Formula & Space group & Case & observed & Theory & Remark & Result \\
\hline
Y3Sc2GaN6 & Cm & - & - & r²SCAN & - & effective mass of electrons 0.27 m₀ \\
Cd2AsBr & - & sheet, +0.8% uniaxial strain in its plane, at right angles to a shortest lattice vector & - & GGA-PBE & doubtful: the k-mesh, or the interpolation on it, may be too coarse & E(ε) − E(0) -0.119 meV/atom; 2D uniaxial stress σ (positive in tension) 0.085 N/m \\
Y3InP4 & Pm-3m & - & - & r²SCAN & - & DOS within ~0.2 eV of E$_{F}$ 0.155 states/eV per atom; isotropic shear modulus μ (Hill approximation) 53.63 GPa; isotropic Young's modulus in the Voigt–Reuss–Hill (VRH) scheme 133.4 GPa; stiffness matrix element C11 187.2 GPa; stiffness matrix element C12 36.73 GPa; stiffness matrix element C44 42.65 GPa \\
Nb$_{2}$AsP & #8 & - & - & r²SCAN & - & a 12.09 angstrom; unit-cell parameter b 3.386 angstrom; c-axis length 10.22 angstrom; D$_{calc}$ 7.236 g/cc; mean nearest-neighbour distance 2.558 angstrom; lattice parameter β (conventional cell) 106.3 ° \\
Ti$_{2}$SeS & #44 & - & - & GGA-PBEsol & - & average electron speed at the Fermi level 2.168 10⁵ m/s \\
Ruddlesden-Popper Sr2TiO4 & I4/mmm & +0.75% biaxial strain in the (100) plane & - & PET-MAD-S 1.6+D3(BJ) (machine-learned potential) & - & E(ε) − E(0) 1.356 meV/atom; half-trace of the in-plane stress tensor (compression negative) 2.136 GPa \\
TiTaN$_{2}$ & #123 & - & - & LAK & - & DOS within ~0.2 eV of E$_{F}$ 0.431 states/eV per atom \\
Cd$_{4}$SSe$_{2}$Te & #156 & - & - & PET-OMat-S (machine-learned potential) & - & ΔH$_{f}$ -0.57 eV per atom \\
Al6P5N & P31m & - & - & PET-OMAD-S (machine-learned potential) & - & minimum optical phonon frequency ω$_{min}$ at the Γ point (imaginary modes negative) 92.57 cm-1 \\
Fe$_{4}$Co$_{3}$Pt & #65 & - & - & EAM (force field) & - & cell volume per atom 11.4 Å³/atom \\
Si$_{2}$AsP & - & sheet, +2% in-plane biaxial strain & - & GGA-PBE & - & calculated band gap 1.62 eV \\
AuSbAsBr & #156 & P = 2 GPa & - & PBE+D3(BJ) & - & calculated band gap 0.00 eV \\
HfZr$_{3}$N$_{4}$ & #166 & - & - & GGA-PBEsol & - & DOS within ~0.2 eV of E$_{F}$ 0.316 states/eV per atom \\
CdZn$_{2}$SSe$_{2}$ & #156 & - & - & DFT-LDA & - & cell volume per atom 22.8 Å³/atom \\
NbMoN2 & P-3m1 & at 10 GPa & - & WC & - & cell volume per atom 10.0 Å³/atom \\
copper(I) bromide-V & - & - & CuBr (F-43m): volume 23.03 Å³/atom (diffraction) & GFN1-xTB (tight binding) & - & cell volume per atom 22.3 Å³/atom \\
PbAl$_{2}$SnO$_{6}$ & #225 & - & - & GGA-PBEsol & - & D$_{calc}$ 7.542 g/cc; mean nearest-neighbour distance 2.026 angstrom; a 7.483 angstrom; mean Al-site bond distance (CN = 6) 1.871 angstrom \\
RuO$_{2}$ (ruthenium(IV) oxide) & #136 & - & - & GGA-PBEsol & - & DOS within ~0.2 eV of E$_{F}$ 0.561 states/eV per atom \\
W$_{3}$MoS$_{8}$ & #25 & -3.6% biaxial strain parallel to (010), zero out-of-plane strain & - & PBE+D3(BJ) & - & E(ε) − E(0) 46.90 meV/atom; half-trace of the in-plane stress tensor (compression negative) -12.66 GPa \\
NbPtS$_{2}$Se$_{2}$ & #156 & - & - & GGA-PBEsol & - & DOS within ~0.2 eV of E$_{F}$ 0.418 states/eV per atom \\
W2MoC2Si & Amm2 & - & - & DFT-LDA & - & ΔH$_{f}$ -0.08 eV per atom \\
Ni3Ga4 & C2/m & +1.5% shear strain between [010] and [100] & - & GGA-PBEsol & - & mean nearest-neighbour distance 2.396 angstrom; minimum first-shell distance around Ga 2.388 angstrom; d$_{max}$ from Ga to its first coordination shell 2.528 angstrom \\
GeSi3O8 & Cmmm & -0.8% biaxial strain in the (001) plane & - & GGA-PBEsol & - & effective mass of electrons 0.43 m₀ \\
PbSe & - & sheet, -2% biaxial strain in its plane & - & LAK & - & calculated min. direct gap 1.753 eV \\